Simulation summary

[MACE-MPA-0 (machine-learned potential)] Cd5SeTe4 (I-4m2) (remark: without LO-TO splitting): maximum zone-center phonon frequency (no LO-TO splitting) = 170 cm-1
[PET-OMat-S (machine-learned potential)] Ti5Hf (No. 38) (remark: without LO-TO splitting): maximum zone-center phonon frequency (no LO-TO splitting) = 234 cm-1
[GFN1-xTB (tight binding)] WTiS4 (P-6m2) (remark: doubtful: it relaxed to a cell whose proportions differ from the given one's by over 8%; without LO-TO splitting): maximum zone-center phonon frequency (no LO-TO splitting) = 436 cm-1
[PET-MAD-S 1.6+D3(BJ) (machine-learned potential)] HfNAt (Pmmn) (remark: without LO-TO splitting): maximum zone-center phonon frequency (no LO-TO splitting) = 672 cm-1
[PET-OMat-S (machine-learned potential)] Ba2Co3Sb2O2 (No. 139) (remark: doubtful: it relaxed to a cell whose proportions differ from the given one's by over 8%; without LO-TO splitting): maximum zone-center phonon frequency (no LO-TO splitting) = 507 cm-1
[GGA-PBEsol] CaYCu2Ga (Imm2) (remark: without LO-TO splitting): maximum zone-center phonon frequency (no LO-TO splitting) = 210 cm-1
[SevenNet-0 (machine-learned potential)] SnSe, sheet, +6% biaxial strain in its plane (remark: without LO-TO splitting): maximum zone-center phonon frequency (no LO-TO splitting) = 171 cm-1
[r²SCAN] ZrSiS (No. 129), ε_biax = -1% in the (110) plane (remark: without LO-TO splitting): maximum zone-center phonon frequency (no LO-TO splitting) = 366 cm-1 [experiment: unstrained ZrSiS (tetragonal PbFCl-type, P4/nmm): highest zone-centre phonon = 347 cm⁻¹ (single crystal, 300 K, Raman spectroscopy)]